{"formula": "gallium monoiodide", "sg": "#63", "xc": "r²SCAN", "E_f [eV per atom]": -0.30}
{"formula": "GeSnTe2", "sg": "#160", "xc": "r2SCAN+rVV10", "atomic volume [Å³ per atom]": 29.5}
{"formula": "Fe-Co compound Fe5Co3", "sg": "#229", "xc": "GGA-PBE", "atomic volume [Å³ per atom]": 11.5}
{"formula": "AsNpS", "sg": "#129", "xc": "r²SCAN", "atomic volume [Å³ per atom]": 21.5}
{"formula": "magnesium palladium fluoride MgPdF6", "sg": "#2", "xc": "r2SCAN+rVV10", "atomic volume [Å³ per atom]": 12.2, "lab value": "MgPdF6 (R-3): volume = 12.06 Å³/atom (diffraction)"}
{"formula": "cobalt chromium oxide CoCr4O10", "sg": "#136", "xc": "r2SCAN+U", "shear modulus [GPa]": 115, "Young's modulus [GPa]": 297}
{"formula": "potassium silver fluoride KAg4F4", "sg": "#65", "xc": "r²SCAN", "E_f [eV per atom]": -1.45}
{"formula": "ZrNI", "sg": "Pmmn", "xc": "GGA-PBE", "E_f [eV per atom]": -1.42}